Compound & Space group & System & experiment & Theory & Remark & Result \\
\hline
AlPS4 & I-4 & - & - & PBEsol+D3(BJ) & - & theoretical largest energy gap near the Fermi level 2.324 eV; theoretical HOMO-LUMO energy gap ΔE_HL 2.324 eV \\
Ti₃CN₂ & Immm & - & - & DFT (PBE) & - & density of states N(E) averaged over approximately E_F ± 0.2 eV 0.353 states/eV per atom \\
InGa5P5As & P3m1 & - & - & DFT (PBE) & - & bulk modulus 70 GPa \\
Hg₂ZnTe₃ & Imm2 & - & - & Stillinger-Weber (force field) & - & V/N 31.8 Å³ per atom \\
stannite copper cadmium germanium selenide (1 0 0) & - & 8.6 Å film & - & DFT (PBEsol) & - & EA 4.76 eV \\
HfTiO4 & P21 & neutral Hf vacancy, 24-atom cell & - & DFT (PBEsol) & - & average outward relaxation of the first-neighbor shell around the defect 0.263 angstrom; maximum host-atom displacement 0.818 angstrom \\
Ca₂InN (0 0 1) & Cmcm & 7.5 Å film & - & DFT (PBE) & - & work function 3.12 eV \\
gallium arsenide (1 1 0) & - & 10.0 Å film & ionisation energy = 5.5 eV (zinc blende, single crystal, (110) face, cleaved in UHV) & DFT (PBEsol) & - & ionization potential 4.95 eV \\
bismuth(III) selenide (1 0 0) & Pnma & 11.7 Å film & bulk Bi2Se3 (quintuple-layer structure, R-3m): band gap = 0.3 eV (ARPES) & DFT (PBE) & - & theoretical band-gap energy 0.97 eV \\
GaAl₂PAs₂ & P3m1 & - & - & SevenNet-l3i5 (machine-learned potential) & - & V/N 22.6 Å³ per atom \\
HfMoCO & P3m1 & Nb substituting for Hf, 25% Nb & - & DFT (PBE) & - & density of states N(E) averaged over approximately E_F ± 0.4 eV 0.454 states/eV per atom \\
AgAuNi₄Sn₄ & Pm & - & - & MACE-MPA-0 (machine-learned potential) & - & bulk modulus 106 GPa \\
Mo₃Se₄ & R3̄m & - & - & PBE+D3(BJ) & - & density of states N(E) averaged over approximately E_F ± 0.2 eV 0.588 states/eV per atom \\
Pb4S3Se & R-3m & (11-20) surface, 10.7 Å film & - & HSE06 hybrid DFT & - & ionization potential 4.80 eV \\
boron nitride & F4̄3m & - & band gap = 6.4 eV (cubic) & HSE06 hybrid DFT & - & theoretical band-gap energy 5.95 eV \\
hcp zinc (0001) & P6₃/mmc & 11.6 Å film & surface energy = 0.575 J/m² (hcp, single crystal, (0001) face, cleavage) & MACE-MPA-0 (machine-learned potential) & - & surface energy 0.32 J m-2 \\
NbMoSe₄ & P3̄m1 & Hᵢ⁰ defect, 36-atom cell & - & GFN1-xTB (tight binding) & doubtful: the cell's symmetry or starting geometry may have kept it from a lower structure & density of states N(E) averaged over approximately E_F ± 0.4 eV 0.542 states/eV per atom \\
Ge2SiN4 & Pm & - & - & DFT (PBE) & - & formation energy -0.34 eV/atom \\
Li₆MgCl₈ & I4/mmm & Co_Li defect, 1 in 12 & - & revPBE & - & total magnetic moment per cell 2 μB; maximum local spin moment 1.846 μB \\
SiGe₇ & R3m & V_Ge⁰ defect (site 1 of 3), under +1.6% of biaxial strain in the (111) plane, 32-atom cell, Si-rich & - & optB88-vdW & doubtful: it includes the strain energy of another functional's geometry & defect formation energy 2.24 eV \\
B₂NP & R3m & B_P⁰ defect, 52-atom cell & - & mBJ & doubtful & total magnetic moment per cell 0.221 μB; maximum local spin moment 0.049 μB \\
In3Sn & I4/mmm & - & - & DFT (PBE) & - & crystal density 6.938 g cm⁻³; ⟨d_NN⟩ 3.392 angstrom; lattice constant a 4.816 angstrom; cell length c 9.557 angstrom; average distance d_avg from In to the 12 nearest atoms 3.397 angstrom; average distance d_avg from Sn to the 12 nearest atoms 3.397 angstrom \\
Ga₂AlPAs₂ (112̄0) & P3m1 & 8.0 Å film & - & HSE06@PBE & - & ionization potential 5.64 eV \\
SnSi2N4 & Pm & - & - & PET-MAD-S 1.6 (machine-learned potential) & - & bulk modulus 154 GPa \\